Ga$_3$Ir$_2$La$_3$O$_{12}$ in No. 230 by r²SCAN → compression modulus 166 GPa
CoZnB in Cmcm, (010) surface by r²SCAN → E$_{surf}$ 1.34 J m-2
Zr5N6F2 in R-3m by r²SCAN+rVV10 → compression modulus 196 GPa
N$_8$Ta$_3$Ti$_2$W$_2$ in No. 194 by r²SCAN → formation energy -1.06 eV per atom
HgIn6Te4 in P-1 by r²SCAN+rVV10 → mass per unit volume 6.95 g cm⁻³, energy relative to the most stable decomposition products 98 meV/atom, cohesive energy 2.65 eV per atom, D(E$_F$) 0.31 per eV per atom
Ge$_2$SeTe in No. 166 by r²SCAN+rVV10 → compression modulus 59 GPa; vs experiment: Ge2SeTe (alloy, R3m): bulk modulus = 43 GPa (synchrotron powder XRD in a diamond anvil cell)
Li2Mg30Zn8O39 in P4/mmm by r²SCAN → volume per atom 9.5 Å3/atom
F$_6$MgNi in No. 148 by r²SCAN+rVV10 → formation energy -2.54 eV per atom
Al$_6$As$_4$MgSe$_4$ in No. 121 by r²SCAN+rVV10 → compression modulus 54 GPa
N$_2$TeTh$_2$ in No. 139 by a search for surface states (r²SCAN) → calculated combined extension of occupied and unoccupied surface states into the gap 0.31 eV, calculated in-gap extent of occupied surface states above the bulk VBM 0.00 eV, calculated extent of unoccupied surface states into the band gap 0.31 eV
Sm2BiSb in R-3m by r²SCAN → volume per atom 32.4 Å3/atom
Cr23C6-type B$_6$Fe$_{23}$(100) by r²SCAN → E$_{surf}$ 2.71 J m-2
CoIr$_2$Mo(001) in No. 63 by r²SCAN (remark: on (001), O next to Mo, H to Ir and Mo) → activation barrier E$_a$ for H$_2$O(ads) dissociation calculated with the r2SCAN functional 0.60 eV, transition-state (TS) energy for H$_2$O splitting at the r2SCAN level -0.26 eV
Ta3Co2Sb2 in I4/mmm, (001) surface, slab: large by r²SCAN → F adsorption energy (r2SCAN) 0.73 eV
MgO$_6$SrTaY in No. 7 by r²SCAN → volume per atom 12.2 Å3/atom
UPtSn in F-43m by r²SCAN+rVV10 → formation energy -0.72 eV per atom